Calculated properties

When tetragonal PbGeAs2 (I-42d, No. 122) (at 1 GPa) is calculated with PBE0 (remark: doubtful: the run may have ended in a false, metastable or unconverged electronic or spin state), the calculated Eg (direct) is 0.273 eV.

We ran PBEsol on trigonal ordered Mg0.25Zn0.75Se (P3m1, No. 156) (on the lattice of MgZn3S4) and found that its conduction-band effective mass is 0.13 m_e.

When cubic CoAl (P213, No. 198) is calculated with r²SCAN, the atomic volume is 11.7 A^3/atom.

We ran PBEsol on trigonal Pb3Cd3SSe5 (P3m1, No. 156) and found that its calculated band-gap energy is 0.25 eV.

We ran r²SCAN on CoPtNi2Si4 (I4mm) and found that its unit-cell parameter a is 3.660 Å, its length of lattice vector c is 14.34 Å, its density ρ is 8.366 g/cm³, its mean distance to the closest neighbouring atom is 2.301 Å, its minimum distance from Ni to its nearest neighbors is 2.289 Å and its longest Ni bond length in the first coordination shell is 2.290 Å.

When orthorhombic ordered Hg0.75Zn0.25Te (Amm2, No. 38) is calculated with PBEsol, the atomic volume is 32.9 A^3/atom.

When IrSnS4 (P2/m) is calculated with r2SCAN+D3(BJ)-ATM, the DOS near EF (about ±0.2 eV) is 0.455 states/eV per atom.

When cubic Cr3Si (Pm-3n, No. 223) (+1% biaxial strain in the (001) plane) is calculated with AM05, the atomic volume is 11.2 A^3/atom. Experiment gives unstrained Cr3Si (Pm-3n) a volume of 11.81 Å³/atom (diffraction).

When GaAlPAs (P3m1) (+3% biaxial strain in the (0001) plane) is calculated with MS2, the atomic volume is 22.7 A^3/atom.

We ran HSE06 on orthorhombic BaSeI (Immm, No. 71) and found that its density ρ is 4.555 g/cm³, its mean distance to the closest neighbouring atom is 3.079 Å, its unit-cell parameter a is 4.667 Å, its cell length b is 6.827 Å, its length of lattice vector c is 15.71 Å and its mean distance between the iodine site and the 4 closest atoms is 3.538 Å.

We ran HSE06 on rhombohedral Sc4Ni3In (R-3m, No. 166) and found that its atomic volume is 17.4 A^3/atom.

When TlBiCl6 (R-3m) is calculated with GW (G0W0@HSE06), the calculated Eg (direct) is 3.389 eV.

We ran vdW-DF2 on triclinic C30H15IN9 (P1, No. 1) and found that its net magnetization is 0.02 μB/atom.

We ran r²SCAN on monoclinic InAl7As7P (Cm, No. 8) (at 8 GPa) and found that its atomic volume is 21.2 A^3/atom.

We ran HSE06 on UIrGa5 (P4/mmm) (+1.5% uniaxial strain along [100]) and found that its DOS near EF (about ±0.2 eV) is 0.454 states/eV per atom, its strain energy per atom is -1.008 meV/atom and its σ (uniaxial, tension positive) is 1.511 GPa.

When tetragonal ordered MnGa0.5Al0.5 (P4/mmm, No. 123) is calculated with HLE17, the net magnetization is 1.58 μB/atom.

When hexagonal HfNiGa (P-62m, No. 189) (+3% uniaxial strain along [0001]) is calculated with MACE-MPA-0 (machine-learned potential), the strain energy per atom is 2.488 meV/atom and the σ (uniaxial, tension positive) is 1.603 GPa.

When Fe2CoNi3 (P2/m) is calculated with PET-OMat-S (machine-learned potential), the compression modulus is 178 GPa.

We ran PBEsol on FeRh2Al3 (P4/mmm) and found that its elastic modulus C44 is 129.1 GPa, its Hill-averaged Poisson ratio is 0.253, its polycrystalline longitudinal elastic wave velocity vl is 7.013 km s⁻¹, its vt (polycrystal) is 4.032 km s⁻¹ and its ΘD (elastic) is 573.8 K.

When orthorhombic Ca4ZnCu5In2 (Amm2, No. 38) (on the lattice of Ca4ZnCu5Al2) is calculated with r²SCAN, the DOS near EF (about ±0.4 eV) is 0.416 states/eV per atom.

We ran PET-OMat-S (machine-learned potential) on tetragonal EuNiSn3 (I4mm, No. 107) (-1.6% biaxial strain in the (001) plane) and found that its strain energy per atom is 4.361 meV/atom and its direction-averaged in-plane stress σip (positive for tension) is -1.762 GPa.

When PtGeO (Pca21) is calculated with mBJ, the hole conductivity effective mass (directional harmonic mean) is 1.494 m_e.

When monoclinic C2H5O3Re (P21/c, No. 14) (at 1.5 GPa) is calculated with SCAN (remark: doubtful), the conduction-band effective mass is 5.49 m_e.

We ran AM05 on tetragonal ordered Cd0.5Zn0.5Te (P-4m2, No. 115) (+3% uniaxial strain along [110]) and found that its hole conductivity effective mass (directional harmonic mean) is 0.162 m_e.

When orthorhombic WCo (Pmma, No. 51) is calculated with r2SCAN+rVV10, the DOS near EF (about ±0.4 eV) is 0.828 states/eV per atom.

When monoclinic Pd4Au2Ag3 (C2/m, No. 12) is calculated with PBEsol, the E_form is -0.08 eV/atom.

When a 2D slab of As2Se3 is calculated with r²SCAN, the valence band maximum below the vacuum level is 5.23 eV.

When tetragonal LiIn3P2Te2 (P-4m2, No. 115) is calculated with LDA (remark: without LO-TO splitting), the ω_max(Γ) is 378 cm⁻¹.

We ran r²SCAN on monoclinic Rb2Mn3O4 (C2/c, No. 15) and found that its net magnetization is 0.00 μB/atom.

We ran MACE-MPA-0 (machine-learned potential) on Hg4P2BrCl (I-4) (remark: without LO-TO splitting) and found that its ω_max(Γ) is 368 cm⁻¹.

When cubic FePd7 (Fm-3m, No. 225) is calculated with LDA, the compression modulus is 224 GPa.

When orthorhombic LiH2OCl (Pmma, No. 51) is calculated with r²SCAN, the E_form is -1.48 eV/atom. In experiments on LiH2OCl (phase not stated), the formation enthalpy is -170.31 kcal/mol (298 K).